{"formula": "orthorhombic VCl2I2", "sg": "Cmmm, no. 65", "xc": "r2SCAN+D3(BJ)", "mass per unit volume [g cm⁻³]": 4.326, "⟨dNN⟩ [Å]": 2.430, "lattice parameter a [Å]": 7.970, "unit-cell parameter b [Å]": 9.214, "c-axis lattice parameter [Å]": 3.927, "average V-site bond length (2 nearest neighbors) [Å]": 2.209}
{"formula": "monoclinic Fe-Co-Pd-Ni compound Fe2CoPdNi4", "sg": "C2/m, no. 12", "xc": "EAM (force field)", "atomic volume [Å^3/atom]": 11.7}
{"formula": "monoclinic GeHf3O8", "sg": "C2, no. 5", "case": "+1.12% shear, axes [001] and [010]", "xc": "GGA-PBEsol", "⟨dNN⟩ [Å]": 1.851, "shortest O nearest-neighbour distance [Å]": 1.745, "longest center-to-vertex distance in the O coordination polyhedron [Å]": 1.940}
{"formula": "hexagonal In3PAs2", "sg": "P63mc, no. 186", "xc": "GFN1-xTB (tight binding)", "softest optical mode frequency at q = 0 (negative if unstable) [cm-1]": 18.26}
{"formula": "rhombohedral SnTi5N8 (tin titanium nitride)", "sg": "R-3m, no. 166", "xc": "MACE-MPA-0 (machine-learned potential)", "bulk modulus B [GPa]": 210}
{"formula": "cubic CsCl (cesium chloride)", "sg": "F-43m, no. 216", "experiment": "CsCl (Pm-3m): band gap = 8.0 eV", "xc": "GGA-PBEsol", "computed E_gap [eV]": 4.48}
{"formula": "monoclinic Co2K2O3F2", "sg": "Cm, no. 8", "xc": "PBE+U", "formation energy per atom [eV/atom]": -1.94}
{"formula": "tetragonal Ce2CuS4 (cerium copper sulfide)", "sg": "I4/mmm, no. 139", "xc": "SevenNet-0 (machine-learned potential)", "remark": "without LO-TO splitting", "maximum zone-center phonon frequency (no LO-TO splitting) [cm-1]": 398}
{"formula": "rock-salt ZrN", "sg": "Fm-3m", "case": "+2% biaxial strain in the (001) plane", "experiment": "unstrained ZrN (Fm-3m): volume = 11.99 Å³/atom (diffraction)", "xc": "r²SCAN", "atomic volume [Å^3/atom]": 12.5}
{"formula": "MnTiCl6", "case": "sheet", "xc": "PBE+D2", "magnetic moment per atom [μ_B/atom]": 0.62}
{"formula": "hexagonal PbZnSe2 (lead zinc selenide)", "sg": "P63mc, no. 186", "xc": "GGA-PBEsol", "hole effective mass mh* harmonically averaged over directions [m_0]": 0.435}
{"formula": "trigonal Fe-Co-Ni compound FeCoNi", "sg": "P3m1, no. 156", "xc": "PBE+D2", "computed E_gap [eV]": 0.00}